NaBaOH [P4/nmm] / revTPSS / calculated smallest direct gap: 2.422 eV
PbHgS2 [P3m1], in the CdHgS2 lattice / DFT (r2SCAN) / calculated smallest direct gap: 0.851 eV
PbCdS2 [Amm2] / M05-2X / calculated smallest direct gap: 3.800 eV
ordered In0.25Ga0.25Al0.5Sb [P-4m2] / PBEsol+D3 / calculated smallest direct gap: 0.397 eV
AgAlS2 [P3m1], -1.6% biaxial strain in the (11-20) plane / hybrid DFT (HSE06) / calculated smallest direct gap: 3.142 eV / energy relative to the unstrained cell: 5.131 meV/atom / mean in-plane stress, positive in tension: -2.802 GPa; vs experiment: unstrained AgAlS2 (I-42d): band gap 3.13 eV (single crystal, room-temperature gap)
Hf3SiO8 [I-42m], on the lattice of Hf3GeO8 / GAM / calculated smallest direct gap: 4.578 eV
LiClF2 [P63/mmc] / DD-r²SCANH / calculated smallest direct gap: 5.934 eV
PbSi5 [C2/m], under biaxial strain of +2.4% in the (001) plane / DFT (PBEsol) (remark: doubtful: the gap is so narrow that the bands may be crossed or inverted) / calculated smallest direct gap: 0.085 eV